Task: estimate the DFT (PBEsol) result for Rh8Au [I4/mmm].
Answer: cell volume per atom 14 Å³/atom

Q: What does DFT (PBEsol) give for TaMoRuIr5 [Pmm2]?
A: The cell volume per atom is 14 Å³/atom.

Task: estimate the r2SCAN meta-GGA result for BiInO3 [Pna21].
Answer: cell volume per atom 14 Å³/atom
Experiment gives BiInO3 (Pna21) a volume of 13.99 Å³/atom (diffraction).

Q: What does MACE-MPA-0 (machine-learned potential) give for palmierite-type Sr₃V₂O₈?
A: The cell volume per atom is 15 Å³/atom.
Experiment gives it a volume of 14.10 Å³/atom (diffraction).

Q: What does DFT (PBEsol) give for Ge5SnS5Se [P3m1] (at 6 GPa)?
A: The cell volume per atom is 19 Å³/atom.

Q: What does DFT (PBEsol) give for orthorhombic SrCuNiP₂ [F222] (chemically ordered, I4̄m2)?
A: The cell volume per atom is 15 Å³/atom.

Q: What does DFT (PBEsol) give for trigonal NaSrLaBr₆ [P3]?
A: The cell volume per atom is 28 Å³/atom.

Task: estimate the r2SCAN meta-GGA result for Ga4Al3P6As [R3m] (+1% biaxial strain in the (10-10) plane).
Answer: cell volume per atom 21 Å³/atom

Q: What does r2SCAN meta-GGA give for K2CdSiTe4 [Fmm2]?
A: The cell volume per atom is 33 Å³/atom.

Task: estimate the SevenNet-l3i5 (machine-learned potential) result for trigonal Nb₄Ga₂GeC [P3̄m1] (remark: doubtful: it relaxed to a cell whose proportions differ from the given one's by over 8%).
Answer: cell volume per atom 16 Å³/atom

Task: estimate the r2SCAN meta-GGA result for trigonal K₂TiN₂ [P3̄m1] (+2.4% equibiaxial strain in (0001)).
Answer: cell volume per atom 19 Å³/atom

Q: What does r2SCAN+SOC give for tetragonal Mo₄TaN₄ [I4/m]?
A: The cell volume per atom is 11 Å³/atom.

Task: estimate the DFT-LDA result for monoclinic K₂AuCuTe₂ [C2/m].
Answer: cell volume per atom 31 Å³/atom

Q: What does DFT (PBEsol) give for tetragonal Rb₃SiH₇ [P4/mbm]?
A: The cell volume per atom is 15 Å³/atom.

Q: What does r2SCAN meta-GGA give for tetragonal MnRu₃Co [I4mm] (remark: not the ground state; doubtful)?
A: The cell volume per atom is 13 Å³/atom.

Q: What does DFT (PBEsol) give for rhombohedral Sc₃FeS₆ [R3̄] (spin-restricted)?
A: The cell volume per atom is 19 Å³/atom.

Q: What does PET-OMat-S (machine-learned potential) give for AuMnS2 [P2/c]?
A: The cell volume per atom is 18 Å³/atom.

Q: What does DFT (PBEsol) give for hexagonal V₂MoTiN₄ [P6̄m2]?
A: The cell volume per atom is 9 Å³/atom.

Task: estimate the DFT (PBEsol) result for Ca2AuO2Cl [R-3m].
Answer: cell volume per atom 19 Å³/atom

Q: What does r2SCAN+rVV10+SOC give for tetragonal Au₈Ge [I4/mmm]?
A: The cell volume per atom is 17 Å³/atom.

Q: What does PET-OMat-S+D3(BJ) (machine-learned potential) give for Cd5BeS5Se [Cm]?
A: The cell volume per atom is 24 Å³/atom.

Q: What does r2SCAN+rVV10 give for hexagonal SrPtO₃ [P6₃/mmc]?
A: The cell volume per atom is 14 Å³/atom.

Task: estimate the r2SCAN meta-GGA result for orthorhombic Ti₂NbPt [Ama2].
Answer: cell volume per atom 16 Å³/atom

Q: What does MACE-MPA-0 (machine-learned potential) give for trigonal TiMoNbO₆ [P3̄1c] (remark: not the ground state)?
A: The cell volume per atom is 12 Å³/atom.